Computed values

We ran PBEsol+SOC on MnAu9Cu2 (P4/mmm, tetragonal) and found that its net magnetic moment μ is 0.37 μB per atom.
We ran PBEsol on ScMnSi (Pnma) (on the lattice of ScMnGe) and found that its net magnetic moment μ is 0.00 μB per atom.
We ran SCAN on Fe7InN2 (P4/mmm) and found that its net magnetic moment μ is 1.75 μB per atom.
When Co5AgAl6 (Cmmm, orthorhombic) is calculated with LAK, the net magnetic moment μ is 0.30 μB per atom.
When inverse Heusler Fe2CoSi (F-43m, cubic) is calculated with HSEsol, the net magnetic moment μ is 1.55 μB per atom. In experiments on Fe2CoSi (F-43m), the saturation moment per atom is 1.22 μB (polycrystal, 5 K, SQUID magnetometry at 5 T).
When BaRuCoO6 (P-31m, trigonal) is calculated with r²SCAN, the net magnetic moment μ is 0.34 μB per atom.
When Ba2MgMnO6 (Fm-3m, cubic) is calculated with LAK, the net magnetic moment μ is 0.10 μB per atom.
When CrCo4Ga3 (P4/mmm, tetragonal) is calculated with PBEsol, the net magnetic moment μ is 0.43 μB per atom. Experiment gives CoCr0.25Ga0.75 (alloy) a saturation moment per atom of 0.35 μB (0 K, quenched, bulk magnetic measurements).
We ran r²SCAN on D019 WCo3 (+2.4% biaxial strain in the (0001) plane) and found that its net magnetic moment μ is 0.42 μB per atom.
When Co8Al (I4/mmm) is calculated with PBEsol, the net magnetic moment μ is 1.26 μB per atom.
When Fe4NiAl5 (P4/mmm, tetragonal) is calculated with PBEsol, the net magnetic moment μ is 0.22 μB per atom.
When Cu2MoCl6 (R-3, rhombohedral) (-1.5% biaxial strain in the (0001) plane) is calculated with LDA, the net magnetic moment μ is 0.22 μB per atom.
We ran r²SCAN on MnFeZrGe2 (I-4m2, tetragonal) (+1% biaxial strain in the (110) plane) and found that its net magnetic moment μ is 1.03 μB per atom.
When FePt2Ni (P4/mmm, tetragonal) (-0.75% biaxial strain in the (001) plane) is calculated with rMS-RPBEl, the net magnetic moment μ is 1.26 μB per atom.
We ran r²SCAN on TaMoCo5Cu (P4/mmm, tetragonal) and found that its net magnetic moment μ is 0.12 μB per atom.
When ilmenite-type manganese metagermanate (-1% biaxial strain in the (0001) plane) is calculated with PBEsol, the net magnetic moment μ is 0.00 μB per atom.
When CaFe2Si2 (I4/mmm) (-2% uniaxial strain along [001]) is calculated with LDA, the net magnetic moment μ is 0.00 μB per atom.
When cubic Laves phase TaCo2 is calculated with vdW-DF-cx, the net magnetic moment μ is 0.00 μB per atom.
We ran HSE06 on Co5Al3 (P3m1) and found that its net magnetic moment μ is 1.12 μB per atom.
When TiMnO3 (R3c) is calculated with PBEsol (remark: not the ground state), the net magnetic moment μ is 1.00 μB per atom.
When Os2Fe4GaSn (Amm2, orthorhombic) is calculated with LDA, the net magnetic moment μ is 1.11 μB per atom.
We ran LDA on MgVN2 (P6_3/mmc, hexagonal) (on the lattice of MgMoN2) and found that its net magnetic moment μ is 0.14 μB per atom.
We ran r²SCAN on FeIr2Co (Pmmn, orthorhombic) (+2% biaxial strain in the (001) plane, other dimensions held) and found that its net magnetic moment μ is 1.07 μB per atom.
When TiFeO3 (Pm-3m, cubic) is calculated with PBEsol (remark: doubtful), the net magnetic moment μ is 0.21 μB per atom.
When Cu2FeGeSe4 (Pmn2_1, orthorhombic) is calculated with mBEEF (remark: not the ground state), the net magnetic moment μ is 0.50 μB per atom.
When Rb2LiCrI6 (P-3m1, trigonal) (-0.75% biaxial strain in the (0001) plane) is calculated with AM05, the net magnetic moment μ is 0.30 μB per atom.
When Co4Ni (Immm, orthorhombic) (+1.6% biaxial strain in the (100) plane) is calculated with r²SCAN, the net magnetic moment μ is 1.62 μB per atom.
When Ba2CoUO6 (Fm-3m, cubic) is calculated with HSE06, the net magnetic moment μ is 0.30 μB per atom.
When Pr2Zr2O5S2 (I4/mmm, tetragonal) (at 2.5 GPa) is calculated with HSE06, the net magnetic moment μ is 0.36 μB per atom.
We ran PBEsol on β-cobalt (-1% uniaxial strain along [001]) and found that its net magnetic moment μ is 1.64 μB per atom. Experiment gives unstrained Co (fcc, Fm-3m) a saturation moment per atom of 1.7 μB (approximate value).
When FeRh3 (P6_3/mmc, hexagonal) (on the lattice of NbRh3) is calculated with HSE06, the net magnetic moment μ is 1.22 μB per atom.
When PdFeOTe (Pmmn, orthorhombic) (spins up-up-down-down) is calculated with optB86b-vdW, the net magnetic moment μ is 0.00 μB per atom.